First-principles data

ordered Cd0.6Zn0.4Se0.2S0.2Te0.6 (Cm) | DFT (PBEsol) | V/N 28.2 Å³ per atom
MnS2Sc2Se2 (P1) | r2SCAN+rVV10 | V/N 26.5 Å³ per atom
F4H2KTl (I422) | mBEEF | V/N 15.0 Å³ per atom
Cu3Rh6SiSn2 (Immm) | r2SCAN meta-GGA | V/N 13.9 Å³ per atom
ordered YSn0.75Ge0.25 (Cm) | r2SCAN meta-GGA | V/N 26.4 Å³ per atom
CuNiSrZn2 (Cmcm) | DFT (PBEsol) | V/N 17.6 Å³ per atom
Bi2O6TiZn (R3) | DFT (PBEsol) | V/N 12.6 Å³ per atom
BrCdCl5IrRb (P1) | MACE-MPA-0+D3(BJ) (machine-learned potential) | V/N 30.1 Å³ per atom
L12 Ni3Sn (Pm-3m), uniaxial strain ε = +0.8% along [001] | SCAN+rVV10 | V/N 12.3 Å³ per atom [observed: unstrained Ni3Sn (Pm-3m): volume = 13.03 Å³/atom (diffraction)]
ordered YAl0.5In0.5O3 (Cm) | PET-MAD-S 1.6 (machine-learned potential) | V/N 12.8 Å³ per atom
ordered Ba0.25Sr0.5Ca0.25Se0.75S0.25 (Pm) | optB88-vdW | V/N 30.5 Å³ per atom
InSb (P4/nmm) | HSE06+D3(BJ) | V/N 26.5 Å³ per atom [observed: InSb (F-43m): volume = 34.12 Å³/atom (diffraction)]
NbMo3 (Fm-3m) | r2SCAN meta-GGA | V/N 16.1 Å³ per atom
K2O (P42/mnm) | DFT-LDA | V/N 23.6 Å³ per atom [observed: K2O (Fm-3m): volume = 22.22 Å³/atom (diffraction)]
La2CoSn (R3m) | r2SCAN meta-GGA | V/N 25.5 Å³ per atom
O4SiTi (Cmmm) | DFT (PBEsol) | V/N 9.1 Å³ per atom
H6NaRuSc (F-43m) | PET-OMAD-S (machine-learned potential) | V/N 8.4 Å³ per atom
BaF4Sn (Amm2) | HSE06 hybrid DFT | V/N 19.4 Å³ per atom
GeSe2 (R-3m) | rVV10 | V/N 23.5 Å³ per atom
Cu2MgSSeSiTe2 (Cm) | r2SCAN meta-GGA | V/N 23.7 Å³ per atom
MnSe2Zn (R-3m) | r2SCAN meta-GGA (remark: not the ground state) | V/N 19.5 Å³ per atom
Mg5O6Zn (P-3m1), at a pressure of 5 GPa | rigid-ion Morse (force field) | V/N 9.2 Å³ per atom
AgMoNi2 (I-4m2) | r2SCAN meta-GGA | V/N 13.2 Å³ per atom
AuBaCaSb (F-43m) | DFT (PBEsol) | V/N 29.6 Å³ per atom
RaPbTeO6 (P312) | DFT (PBEsol) | V/N 17.2 Å³ per atom
O2SeYb2 (P-3m1) | r2SCAN meta-GGA | V/N 16.8 Å³ per atom [observed: volume = 16.41 Å³/atom (diffraction)]
Au5Cr2Rh (I4/mmm) | DFT (PBEsol) | V/N 15.8 Å³ per atom
SbScZr (P4/nmm) | r2SCAN meta-GGA | V/N 22.4 Å³ per atom
BaO4Sn3 (P-62c) | r2SCAN+D3(BJ)-ATM | V/N 19.2 Å³ per atom
Bi4Se3 (R-3m) | vdW-DF3-opt2 | V/N 30.5 Å³ per atom [observed: volume = 30.08 Å³/atom (diffraction)]
SSeSi (C2/m), (001) biaxial strain, ε = -1.5% | rVV10 | V/N 25.7 Å³ per atom
MgS6V2 (C2/m), (001) biaxial strain, ε = -1.5% | PET-OMAD-S (machine-learned potential) | V/N 21.9 Å³ per atom